LaRhGe3 (I4mm, #107), -1.2% biaxial strain in the (110) plane
functional: r2SCAN meta-GGA
mean atomic volume: 20 Å3/atom

Pb3STe2 (I4/mmm, #139)
functional: GGA-PBE
mean atomic volume: 33 Å3/atom

wurtzite cadmium sulfide (P6_3mc, #186)
functional: GGA-PBE
mean atomic volume: 27 Å3/atom
measured: volume 25.12 Å³/atom (diffraction)

BAl6PAs6 (Imm2)
functional: PET-MAD-S 1.6 (machine-learned potential)
mean atomic volume: 21 Å3/atom

Al2PAs (P-4m2, #115)
functional: PET-OMAD-S (machine-learned potential)
mean atomic volume: 22 Å3/atom

Ca2Rh3Co2B4 (Fmmm, #69)
functional: GGA-PBE
mean atomic volume: 13 Å3/atom

cubic perovskite bismuth ferrite
functional: revPBE
mean atomic volume: 12 Å3/atom
measured: BiFeO3 (R3c): volume 12.46 Å³/atom (298 K, diffraction)

Ta2N2PBr (Pc, #7)
functional: rev-vdW-DF2
mean atomic volume: 19 Å3/atom